compound	space group	system	functional	volume per atom [Å3/atom]	lab value
cubic ZrIrZnIn	No. 216	uniaxial strain ε = +1% along [110]	r²SCAN	17.4	-
tetragonal Ti6Ga2C	No. 123	uniaxial strain ε = -2% along [001]	LDA	14.2	-
AuAlS2	C2	-	PET-OMAD-S (machine-learned potential)	21.6	-
triclinic ordered GaAlTe1.5S0.5Se	No. 1	-	MACE-MPA-0 (machine-learned potential)	29.2	-
cubic zinc sulfide	-	+1.6% (110) biaxial strain	Stillinger-Weber (force field)	20.1	unstrained ZnS (F-43m): volume 19.78 Å³/atom (diffraction)
trigonal RhPt2Al2	No. 164	-	SevenNet-l3i5 (machine-learned potential)	15.6	-
InAsS3	Cmc21	-	HSE06+D3(BJ)	20.7	-
cubic Pd3Ag	No. 221	-0.75% (001) biaxial strain	r²SCAN	15.4	-
Pb5S2Se3	I4/mmm	-	AM05	27.5	-
BeO2	Pa-3	-	r²SCAN	6.5	-
tetragonal V2In	No. 139	-	r2SCAN+rVV10	15.7	-
AuNi	Pm-3m	-	EAM (force field)	13.9	-
BaO	P63/mmc	-	vdW-DF3-opt1	24.6	-
orthorhombic Sn3Si6C	No. 44	+1% (001) biaxial strain	HSE12s	21.8	-
tetragonal MgWRh2	No. 123	-	HSE	14.6	-
orthorhombic Sc2Ni2Si	No. 71	-2.25% (001) biaxial strain	SevenNet-l3i5 (machine-learned potential)	15.2	-
monoclinic NaLa2TlTe4	No. 10	-	B3LYP	39.1	-
orthorhombic BeZnSe2	No. 33	at a pressure of 1.5 GPa	MACE-MPA-0 (machine-learned potential)	20.1	-
rhombohedral Cu2Si	No. 166	-	r2SCAN+rVV10	12.7	-
monoclinic CuCoS2	No. 11	-	LDA	15.1	-
SnS2	Fd-3m	-	mBEEF	24.1	-
tetragonal MoRh2Al3	No. 123	-	LDA	13.5	-
PbHg5Se2Te4	Cm	at 2 GPa	r²SCAN	33.2	-
tetragonal FeCd3Se4	No. 111	-	r²SCAN	27.3	-
orthorhombic Al2NP	No. 26	at a pressure of 12 GPa	WC	13.6	-
trigonal ordered Si0.5Ge0.25Sn0.25	No. 156	-1% (10-10) biaxial strain	r²SCAN	23.7	-
r-BN	R3m	at 4 GPa	GFN1-xTB (tight binding)	8.0	BN (F-43m) at ambient pressure: volume 5.91 Å³/atom (diffraction)
trigonal In2NP	No. 156	-	GAM	21.3	-
zircon-type bismuth vanadate	-	-	r²SCAN	14.4	volume 14.63 Å³/atom (diffraction)
trigonal ordered MoS0.75Se0.25Te	No. 156	-0.8% (0001) biaxial strain	rVV10	22.3	-
orthorhombic WRu2Cu	No. 40	-	r2SCAN+SOC	13.6	-
tetragonal BaLaCuSe4	No. 107	-	HSE	25.2	-